DFT results

We ran MACE-MPA-0 (machine-learned potential) on HfZr₂SiO₈ (space group R-3m) and found that its elastic constant C44 is 180.5 GPa, its Poisson's ratio (Hill average) is 0.356, its longitudinal speed of sound in a polycrystal is 6.956 km/s, its transverse speed of sound in a polycrystal is 3.289 km/s and its elastic Debye temperature is 504.4 K.
When AuAsSSe (space group Amm2) (at 1 GPa) is calculated with CHGNet 0.3.0 (machine-learned potential), the volume is 20.5 Å³ per atom.
We ran DFT (PBEsol) on ordered Sc₀.₅Al₀.₅N (space group C2/m) and found that its mean distance from the Al site to its 6 nearest neighbours is 2.098 Å.
We ran r2SCAN+SOC on yttrium scandium indium nitride (YSc₂InN₄) (space group I-4m2) (remark: doubtful: it includes the strain energy of another functional's geometry) and found that its energy of formation is -1.51 eV per atom.
When chromium molybdenum nitride (CrMoN₂) (space group Pmm2) is calculated with DFT (PBE), the density of states within about 0.2 eV of the Fermi level is 0.650 states/eV per atom and the mean Fermi velocity is 3.436 10⁵ m/s.
We ran r2SCAN+D3(BJ) on ordered Zr₀.₅Ti₀.₅Se₂ (space group P2/m) (+2.4% biaxial strain in the (100) plane, other dimensions held) and found that its energy relative to the unstrained cell is 11.31 meV/atom and its mean in-plane stress, positive in tension is 3.211 GPa.
When Pb₅C₄Ge (space group R3m) is calculated with DFT-LDA, the density of states within about 0.2 eV of the Fermi level is 0.318 states/eV per atom.
We ran r2SCAN meta-GGA on ordered Sn₀.₄Ge₀.₂Si₀.₄ (space group Imm2) (+2.4% uniaxial strain along [100], other dimensions held) and found that its density of states within about 0.2 eV of the Fermi level is 0.036 states/eV per atom, its energy relative to the unstrained cell is 5.511 meV/atom and its uniaxial stress, positive in tension is 2.750 GPa.
When FeCoNi intermetallic (space group Imm2) is calculated with WC, the net moment is 1.61 μB per atom. In experiments on Fe0.333Co0.333Ni0.333 (alloy, Fm-3m), the saturation moment per atom is 1.702 μB (5 K, SQUID magnetometry).
We ran LAK on CaPbHfTiO₆ (space group Pm) (at 6 GPa) (remark: doubtful: the cells may differ in a second way, such as a distortion that only some of them made, so their differences needn't come from the stated change) and found that its theoretical smallest direct gap is 3.148 eV.
When ordered Al₀.₂₅In₀.₅Ga₀.₂₅As₀.₅Sb₀.₅ (space group Pmm2) is calculated with DFT (PBEsol), the lattice constant a is 4.290 Å, the lattice constant b is 8.663 Å, the lattice constant c is 6.124 Å, the density is 5.250 g/cm³ and the mean distance to the nearest neighbour is 2.579 Å.
When lanthanum bismuth aluminum oxide (LaBiAl₂O₆) (space group I-42m) is calculated with revPBE, the theoretical band gap is 2.67 eV.
When WTi₃Se₅TeS₂ (space group P3m1) (+1.5% shear strain between [1-100] and [0001]) is calculated with vdW-DF, the density of states within about 0.4 eV of the Fermi level is 0.366 states/eV per atom.
We ran rev-vdW-DF2 on ordered W₀.₅Mo₀.₅AsI (space group P-6m2) and found that its density of states within about 0.2 eV of the Fermi level is 0.973 states/eV per atom.
We ran DFT (PBE) on In₃Ga₄As₃Sb₄ (space group R3m) (+1.5% uniaxial strain along [0001]) and found that its volume is 30.2 Å³ per atom.
When gallium arsenide (GaAs) (+0.8% uniaxial strain along [110]) is calculated with DFT-LDA, the theoretical smallest direct gap is 0.367 eV. Measurements on unstrained GaAs (F-43m) find a band gap of 1.4 eV (300 K).
When Mg3BiPAs2 (space group P-6m2) is calculated with DFT (PBEsol), the energy of formation is -0.15 eV per atom.
We ran r2SCAN meta-GGA on RuCoAl₂ intermetallic (space group Fm-3m) and found that its bulk modulus is 208 GPa.
When alpha-quartz-type GaAsO₄ is calculated with HSE03, the theoretical band gap is 4.87 eV.
We ran DFT (PBE) on hafnium tungsten nitride (HfWN₂) (space group P-6m2) (+6.75% shear strain between [0001] and [11-20]) and found that its density of states within about 0.2 eV of the Fermi level is 0.167 states/eV per atom, its mean Fermi velocity is 2.554 10⁵ m/s, its energy relative to the unstrained cell is 27.74 meV/atom and its shear stress is 11.57 GPa.
We ran DFT-LDA on NaGa₄ intermetallic (space group I4/mmm) and found that its density of states within about 0.2 eV of the Fermi level is 0.192 states/eV per atom.
When hafnium cobalt nickel silicide (HfCoNi₂Si₄) (space group Pm) is calculated with DFT (PBE), the volume is 13.3 Å³ per atom.
When Pd₅In₃ intermetallic (space group Pbam) is calculated with DFT (PBE), the energy of formation is -0.51 eV per atom.
We ran DFT (PBEsol) on TiSiC₂ (space group P-4m2) and found that its mean electron mass is 0.52 electron masses.